Computed values

1. zinc-blende BeS (space group F-43m), (110) surface, 10.3 Å film: HSE06@PBE electron affinity 3.17 eV
2. Co1 In2 Na3 O6 (space group C2/m), substitutional N impurity at the O site (NO) (6-fold site), 5.56% N-doped: DFT-PBEsol lattice constant a 5.439 Å, lattice constant b 9.429 Å, lattice constant c 5.685 Å, mean distance from the doped site to its nearest neighbour 1.834 Å, change in volume per atom 0.475 %
3. Sr2H3NO6 (space group P-62m): MACE-MPA-0 (machine-learned potential) volume 11.8 Å³/atom; vs measured: volume = 11.20 Å³/atom (293 K, diffraction)
4. Ga4 S1 Se1 Te2 (space group P3m1), neutral Ga vacancy (VGa) (site 1 of 4), 32-atom supercell, referenced to the pure elements: r²SCAN+rVV10 (remark: doubtful: it includes the strain energy of another functional's geometry) formation energy 2.17 eV
5. (110)-oriented rock-salt MgS surface (space group Fm-3m), thickness t = 9.2 Å: HSE06@PBE electron affinity 3.16 eV
6. GaYAlN3 (space group C2/m): DFT-PBEsol volume 10.7 Å³/atom
7. H1 Li1 (space group Fm-3m): LDA (VWN) theoretical widest gap near the Fermi level 2.596 eV, theoretical gap between filled and empty levels 2.596 eV
8. hcp Sr (space group P63/mmc), (10-10) surface, 10.9 Å film: PET-OMat-S (machine-learned potential) surface energy 0.28 J/m2